CaTl<sub>2</sub>Si<sub>2</sub> in P4mm, No. 99
functional: PBEsol
density: 5.900 g/cm³
mean distance to the nearest neighbour: 2.827 Å
lattice constant a: 4.476 Å
lattice constant c: 7.095 Å
mean distance from the Tl site to its 10 nearest neighbours: 3.084 Å

AgPt in P-6m2, No. 187
functional: PBEsol
density: 16.08 g/cm³
mean distance to the nearest neighbour: 2.757 Å
lattice constant a: 2.757 Å
lattice constant c: 4.753 Å
mean distance from the Pt site to its 12 nearest neighbours: 2.809 Å

ordered MgS<sub>0.5</sub>Se<sub>0.5</sub> in Pmn2<sub>1</sub>, No. 31
functional: PBEsol
density: 2.734 g/cm³
mean distance to the nearest neighbour: 2.476 Å
lattice constant a: 4.116 Å
lattice constant b: 7.156 Å
lattice constant c: 6.584 Å
mean distance from the Mg site to its 4 nearest neighbours: 2.509 Å

W<sub>3</sub>CrO<sub>12</sub> in Pmmm, No. 47
functional: PBE
density: 6.082 g/cm³
mean distance to the nearest neighbour: 1.878 Å
lattice constant a: 3.804 Å
lattice constant b: 5.342 Å
lattice constant c: 10.69 Å
mean distance from the Cr site to its 6 nearest neighbours: 1.844 Å

ordered TlTe<sub>0.125</sub>S<sub>0.375</sub>Se<sub>0.5</sub> in P3m1, No. 156
functional: r²SCAN+D3(BJ)
density: 7.326 g/cm³
mean distance to the nearest neighbour: 2.704 Å
lattice constant a: 4.138 Å
lattice constant c: 33.24 Å
mean distance from the Tl site to its 4 nearest neighbours: 2.740 Å

HfSnGeSiS<sub>8</sub> in P2, No. 3
functional: PBEsol
density: 4.642 g/cm³
mean distance to the nearest neighbour: 2.266 Å
lattice constant a: 5.753 Å
lattice constant b: 14.10 Å
lattice constant c: 5.774 Å
β of the conventional cell: 91.91 °

HgZnTe2 in R-3m
functional: r2SCAN
density: 8.346 g/cm³
mean distance to the nearest neighbour: 2.913 Å
lattice constant a: 4.170 Å
lattice constant c: 20.66 Å
mean distance from the Hg site to its 6 nearest neighbours: 3.062 Å

ZnTiMoO<sub>6</sub> in Cm, No. 8
functional: LDA
density: 5.010 g/cm³
mean distance to the nearest neighbour: 1.811 Å
lattice constant a: 9.482 Å
lattice constant b: 3.670 Å
lattice constant c: 6.357 Å
β of the conventional cell: 113.9 °

Sn4ZnTe5 in I4/mmm
functional: r2SCAN
density: 6.349 g/cm³
mean distance to the nearest neighbour: 2.976 Å
lattice constant a: 4.461 Å
lattice constant c: 30.98 Å
mean distance from the Te site to its first shell of neighbours: 3.105 Å

BaSrTi2O6 in Fm-3m, -1.2% biaxial strain in the (001) plane
functional: PBEsol
density: 5.756 g/cm³
mean distance to the nearest neighbour: 2.114 Å
shortest distance from Ba to its first shell of neighbours: 2.751 Å
longest distance from Ba to its first shell of neighbours: 2.779 Å
strain normal to the (001) plane: 0.816 %

TiPtSi<sub>2</sub> in Pmn2<sub>1</sub>, No. 31
functional: PBEsol
density: 8.765 g/cm³
mean distance to the nearest neighbour: 2.542 Å
lattice constant a: 4.023 Å
lattice constant b: 5.560 Å
lattice constant c: 5.067 Å
mean distance from the Ti site to its 16 nearest neighbours: 2.974 Å

GeScGa<sub>3</sub>Te<sub>7</sub> in P3m1, No. 156
functional: r²SCAN+rVV10
density: 6.088 g/cm³
mean distance to the nearest neighbour: 2.795 Å
lattice constant a: 4.050 Å
lattice constant c: 23.43 Å
mean distance from the Sc site to its 6 nearest neighbours: 2.922 Å

Cs<sub>2</sub>HfCl<sub>3</sub>I<sub>3</sub> in R3m, No. 160
functional: PBEsol
density: 4.488 g/cm³
mean distance to the nearest neighbour: 2.884 Å
lattice constant a: 7.973 Å
lattice constant c: 18.77 Å
mean distance from the Hf site to its 3 nearest neighbours: 2.416 Å

ScNbSiGe in Pmc2<sub>1</sub>, No. 26
functional: PBEsol
density: 5.986 g/cm³
mean distance to the nearest neighbour: 2.567 Å
lattice constant a: 3.766 Å
lattice constant b: 5.179 Å
lattice constant c: 6.786 Å
mean distance from the Nb site to its 7 nearest neighbours: 2.723 Å

α-cesium lead trichloride
functional: r2SCAN
density: 4.055 g/cm³
mean distance to the nearest neighbour: 3.073 Å
lattice constant a: 5.676 Å
mean distance from the Cl site to its 2 nearest neighbours: 2.838 Å
experiment: density 4.168 g/cm³ (cubic perovskite, 323 K, X-ray density), a = 5.599 Å (cubic perovskite, above 47 C)

Mn2GaAlPb2 in P4mm
functional: r2SCAN
density: 8.338 g/cm³
mean distance to the nearest neighbour: 2.740 Å
lattice constant a: 4.378 Å
lattice constant c: 6.451 Å
mean distance from the Pb site to its 9 nearest neighbours: 3.042 Å

Ge2SeSO6 in Pm
functional: PBEsol
density: 3.752 g/cm³
mean distance to the nearest neighbour: 1.714 Å
lattice constant a: 4.554 Å
lattice constant b: 5.360 Å
lattice constant c: 6.750 Å
β of the conventional cell: 108.8 °

VMoN<sub>2</sub> in P6<sub>3</sub>/mmc, No. 194, P-3m1 ordering, 25% unlike pairs
functional: PBEsol
density: 7.909 g/cm³
mean distance to the nearest neighbour: 2.097 Å

FeNi in R-3m, No. 166
functional: PBE
density: 8.341 g/cm³
mean distance to the nearest neighbour: 2.523 Å
lattice constant a: 2.523 Å
lattice constant c: 12.41 Å
shortest distance from Ni to another atom: 2.523 Å
experiment: FeNi (tetrataenite, P4/mmm): density 8.275 g/cm³ (calculated from cell)

wurtzite indium(III) phosphide
functional: r2SCAN
density: 4.707 g/cm³
mean distance to the nearest neighbour: 2.554 Å
lattice constant a: 4.167 Å
lattice constant c: 6.841 Å
mean distance from the In site to its 4 nearest neighbours: 2.556 Å
experiment: InP (F-43m): density 4.787 g/cm³ (300 K); InP (P63mc): a = 4.142, c = 6.801 Å (nanostructure, X-ray diffraction)

NbZr<sub>2</sub>W<sub>3</sub>N<sub>6</sub> in P3m1, No. 156
functional: PBE
density: 11.55 g/cm³
mean distance to the nearest neighbour: 2.185 Å
lattice constant a: 3.134 Å
lattice constant c: 15.39 Å
mean distance from the W site to its first shell of neighbours: 2.184 Å

Ba<sub>3</sub>HfZr<sub>2</sub>O<sub>9</sub> in P4/mmm, No. 123
functional: r2SCAN
density: 6.871 g/cm³
mean distance to the nearest neighbour: 2.268 Å
lattice constant a: 4.196 Å
lattice constant c: 12.59 Å
mean distance from the Zr site to its 6 nearest neighbours: 2.100 Å

NbTiN<sub>2</sub> in P4/mmm, No. 123
functional: PBEsol
density: 7.040 g/cm³
mean distance to the nearest neighbour: 2.149 Å
lattice constant a: 3.044 Å
lattice constant c: 4.298 Å
mean distance from the Nb site to its 6 nearest neighbours: 2.151 Å

ReVS3Se in P3m1
functional: PBE+D3(BJ)
density: 6.751 g/cm³
mean distance to the nearest neighbour: 2.382 Å
lattice constant a: 3.170 Å
lattice constant c: 23.30 Å
mean distance from the V site to its 6 nearest neighbours: 2.366 Å